DFT results

hcp Cd(0001) (P6_3/mmc, #194) (film thickness 10.6 Å) was studied in GGA-PBEsol, where its work function equals 4.0 eV. In the lab, Cd (hcp, P63/mmc) shows a work function of 4.08 eV.
Within LDA, a Ga dopant on a Ni site in NiMnF4 (Cmmm, #65) (1 out of 4) (remark: doubtful: it includes the strain energy of another functional's geometry) is found to have a substitution energy of -1.4 eV.
A free-standing 2D crystal of HfSeTe was studied in GGA-PBE (remark: doubtful), where its work function equals 4.8 eV.
Within r2SCAN+D3(BJ), W3MoS12 (P4, #75) is found to have a calculated band gap Eg of 1.1 eV.
Within SevenNet-l3i5 (machine-learned potential), CuCo2 (I4/mmm, #139) (remark: without LO-TO splitting) is found to have an ω_max(Γ) of 285 1/cm.
Within MACE-MPA-0 (machine-learned potential), an In dopant on a Ca site in CdCaF4 (R-3m, #166) (1 out of 4) is found to have a substitution energy of 5.3 eV.
Ge2TeS (P4/mmm, #123) was studied in MACE-MPA-0 (machine-learned potential), where its average volume per atom equals 24 A^3/atom.
Within r2SCAN+rVV10, Al2In3As2P3 (Cm, #8) (remark: doubtful: it includes the strain energy of another functional's geometry) is found to have an E_form of -0.5 eV atom⁻¹.
Within GGA-PBE, a neutral As-on-In antisite (next to 1 As and 3 P) in In2PAs (R3m) (32-atom cell) is found to have a calculated energy of the lowest unoccupied state relative to the highest occupied state of 0.000 eV.
Ga2InSb3 (I-4m2, #119) was studied in PET-MAD-S 1.6 (machine-learned potential), where its lowest optical phonon frequency at Γ (imaginary shown as negative) equals 48.34 1/cm.
Within PET-MAD-S 1.6 (machine-learned potential), alpha-Ta2C(10-10) (film thickness 8.1 Å) is found to have a specific surface energy of 3.8 J m⁻².
Within revPBE, the (010) surface of Ga2AlN3 (Imm2) (14.3 Å film) is found to have an electron affinity χ of 3.7 eV.
Within GGA-PBEsol, a neutral Al-on-Rh antisite in Rh3Al (P63/mmc) (24-atom cell, Rh-rich) is found to have a defect formation energy of 0.6 eV.
A Cu dopant on a Cd site in ZnCdMgO3 (Imm2, #44) (1 out of 5) was studied in GGA-PBE, where its calculated energy of the lowest unoccupied state relative to the highest occupied state equals 0.146 eV and its calculated widest gap in the density of states around EF equals 0.242 eV.
Sn2ZnMg3O8 (R-3m, #166) was studied in GGA-PBE, where its average volume per atom equals 12 A^3/atom.
Within GGA-PBE, Cd8Rb2As5P (Pm, #6) is found to have an average volume per atom of 28 A^3/atom.
The (11-20) surface of PbSnSTe (R3m) (8.8 Å film) was studied in HSE06@PBE, where its electron affinity χ equals 3.4 eV.
zincblende CdS was studied in r2SCAN+D3(BJ), where its average volume per atom equals 25 A^3/atom. When it is measured, the volume is 24.81 Å³/atom (diffraction).
AlInN2(11-20) (R3m, #160) (film thickness 5.0 Å) was studied in PBEsol+D3, where its electron affinity χ equals 4.4 eV.
ScInNP (R3m, #160) was studied in PET-MAD-S 1.6+D3(BJ) (machine-learned potential), where its average volume per atom equals 19 A^3/atom.
Within GGA-PBEsol, MnVBe(010) (Ama2, #40) (film thickness 11.6 Å) (remark: doubtful) is found to have a density of electronic states g(E) within roughly 0.2 eV on either side of the Fermi level of 0.906 states/eV per atom.
In2Sc3N5 (Immm, #71) was studied in LDA, where its length of lattice vector a equals 3.195 Å, its cell parameter along the b axis equals 4.528 Å, its unit-cell parameter c equals 15.88 Å, its mass per unit volume equals 6.283 g/cc, its average nearest-neighbor distance ⟨dNN⟩ equals 2.223 Å and its average bond length from In to its 6 closest atoms equals 2.282 Å.
A P dopant on a S site (next to 2 Sn and 1 Ta) in SnTaS2Se2 (Pm, #6) (1 out of 8) was studied in PBE+D3(BJ), where its substitution energy equals 1.6 eV.
Within r²SCAN, ZnMgO2(110) (P4/mmm, #123) (film thickness 8.6 Å) (remark: doubtful: it includes the strain energy of another functional's geometry) is found to have a specific surface energy of 1.0 J m⁻².
rocksalt TiN(001) (film thickness 10.5 Å) was studied in vdW-DF-C09 (remark: doubtful: it includes the strain energy of another functional's geometry), where its specific surface energy equals 1.8 J m⁻².
Within RPBE, a neutral O interstitial in 3R-InCuO2 (28-atom simulation cell) is found to have a cell spin magnetic moment of 2 Bohr magnetons and a maximum site-projected spin moment of 0.428 Bohr magnetons.
A neutral Cu interstitial defect in Mg3H4Se5 (P-3m1, #164) (36-atom simulation cell) was studied in PBE+D3(BJ), where its largest displacement magnitude among host-lattice atoms equals 1.622 Å.
A Bi dopant on a Te site (site 1 of 2) in In4Te2SeS (P3m1, #156) (-1% biaxial strain in the (0001) plane (indexed on the ordered cell), 1 in 8) was studied in revPBE+D3(BJ) (remark: doubtful: the moment doesn't fit the electron count, so bands are partly filled on this k-mesh), where its cell spin magnetic moment equals 0.553 Bohr magnetons and its maximum site-projected spin moment equals 0.129 Bohr magnetons.
Ti2SiGe (Pmmm, #47) was studied in LDA, where its density of electronic states g(E) within roughly 0.4 eV on either side of the Fermi level equals 0.677 states/eV per atom.
Bi-I(10-11) (film thickness 7.6 Å) was studied in GGA-PBE (remark: doubtful), where its work function equals 4.3 eV. As measured, Bi (A7, R-3m) has a work function of 4.36 eV (photoelectric).
Within PBEsol+D3, Ge2Si2N4SO (Cm, #8) is found to have an electron band mass of 0.50 m_e.
TaNbO5 (Pm) was studied in LDA, where its calculated widest gap in the density of states around EF equals 1.589 eV and its calculated energy of the lowest unoccupied state relative to the highest occupied state equals 1.589 eV.